DFT results

crystal, space group, case, theory, remark, result, expt.
tetragonal BaMg2LaCo, "P4/mmm, no. 123", "V_La^× defect, 30 atoms per supercell, pure elements as reference", PET-OMat-S (machine-learned potential), -, ΔE_f 1.8 eV, -
trigonal Zr2Sn2SSe7, "P3m1, no. 156", -, PET-OMAD-S+D3(BJ) (machine-learned potential), -, stiffness matrix element C44 18.42 GPa; Poisson's ratio from the Hill-averaged bulk and shear moduli 0.245, -
trigonal Ru2BiO6, "P-31m, no. 162", -, TPSS, -, "near-Fermi-level density of states (DOS, window half-width ≈ 0.4 eV) 0.773 states/eV per atom", -
tetragonal LaNi2O4, "I41/a, no. 88", -, DFT-r2SCAN, -, unit-cell edge length a 5.794 angstrom; c lattice constant 9.688 angstrom, -
eulytite-type bismuth orthogermanate, -, "Si_Bi defect, on 1 of 8 sublattice sites", r2SCAN+D3(BJ)-ATM, -, computed largest energy gap near the Fermi level 2.263 eV; computed gap between the highest occupied and lowest unoccupied levels 2.263 eV, "undoped Bi4Ge3O12 (eulytite, I-43d): band gap 4.1 eV (298 K, approximate)"
trigonal Pt2Al3, "P-3m1, no. 164", "Zr_Pt defect, on 1 of 18 sublattice sites", DFT-r2SCAN, -, "near-Fermi-level density of states (DOS, window half-width ≈ 0.4 eV) 0.240 states/eV per atom", -
α-PbO2-type titanium(IV) oxide, -, "Mn_Ti defect, on 1 of 8 sublattice sites", mBEEF, -, computed largest energy gap near the Fermi level 2.043 eV; computed gap between the highest occupied and lowest unoccupied levels 2.043 eV, "TiO2 (Pbcn): band gap 3.18 eV (powder, nanostructure, valence-loss EELS and UV-VIS diffuse reflectance)"
orthorhombic In3Al2P4As, "Imm2, no. 44", "(010) surface, 4.1 Å thick layer", DFT-HSE06, -, computed direct band gap 2.381 eV, -
NiCu2Al2, -, "slab model of the (0001) surface, film thickness ~10 Å, plane indexed on the ordered lattice, Mg replacing the outermost Al atoms", DFT (LDA), -, net spin moment 0.0 μB per atom, -
LiRhZn, Pm, -, PET-MAD-S 1.6 (machine-learned potential), -, volume per atom 13 A^3/atom, -
tetragonal Au2AgIn, "I-4m2, no. 119", "(100) surface, 6.1 Å thick layer", DFT-r2SCAN, -, computed electronic band gap 0.0 eV, -
tetragonal BaAl2S4 (barium aluminum sulfide), "P4/nbm, no. 125", "(100) surface, 11.5 Å thick layer", DFT-HSE06, -, average nearest-neighbor distance ⟨d_NN⟩ 2.398 angstrom; film thickness measured between the outermost atomic centers 10.17 angstrom; shortest interatomic contact 2.244 angstrom, -
Be2PN3, Cmc21, "Se substituting for N (next to 3 Be and 1 P), 1 in 18", DFT-r2SCAN, doubtful: two programs disagree under PBEsol, M_tot per cell 1 Bohr magnetons, -
orthorhombic ordered SrMg0.25Zn0.75, "Pmm2, no. 25", -, optB88-vdW, -, "near-Fermi-level density of states (DOS, window half-width ≈ 0.4 eV) 0.910 states/eV per atom", -
monoclinic Co2NiCu3Al6, "Cm, no. 8", "Pd_Cu defect (site 2 of 3), on 1 of 9 sublattice sites", MACE-MPA-0 (machine-learned potential), -, substitutional energy -1.1 eV, -
tetragonal Sc5Pd4Al, "P4/mmm, no. 123", "(101) surface, 9.7 Å thick layer", DFT-HSE06, -, vacuum work function 3.7 eV, -